r2SCAN+rVV10 predicts that lithium orthotitanate (Li$_4$TiO$_4$) (space group Cmcm) has a total (electronic + ionic) dielectric constant of 7.5.
r2SCAN, with HSE06's ε∞ predicts that Ca11Fe2N10 (space group Cm) has a total (electronic + ionic) dielectric constant of 13.7.
PBE0 gives Ba$_2$Sn$_3$O$_8$ (space group C2/m) a total (electronic + ionic) dielectric constant of 9.9.
r2SCAN+rVV10 gives NaLi$_2$ErI$_6$ (space group C2) a total (electronic + ionic) dielectric constant of 8.1.
r2SCAN, with HSE06's ε∞ gives Cu$_2$MoO$_5$ (space group C2/m) a total (electronic + ionic) dielectric constant of 8.7.
r2SCANh gives Ag$_2$CdSiS$_4$ (space group I-42m) a total (electronic + ionic) dielectric constant of 8.5.
HSE gives hexagonal germanium dioxide a total (electronic + ionic) dielectric constant of 5.6. As measured, GeO2 (P42/mnm) has a static permittivity of 14.5 (single crystal, in the basal plane, infrared reflectance).
r2SCANh gives rhombohedral NdAl3(BO3)4 (space group R32, no. 155) a total (electronic + ionic) dielectric constant of 11.8.
HSE predicts that cuprite (cuprous oxide) has a total (electronic + ionic) dielectric constant of 7.1. In the lab, it shows a static permittivity of 7.1.
HSEsol gives InAl2N3 (space group Cmc21) a total (electronic + ionic) dielectric constant of 9.3.
r2SCANh predicts that Cs3IO5 (space group Cmcm) has a total (electronic + ionic) dielectric constant of 8.3.
r2SCAN+rVV10 gives CBTS (BaCu$_2$SnS$_4$) (space group P3$_1$21) a total (electronic + ionic) dielectric constant of 11.4.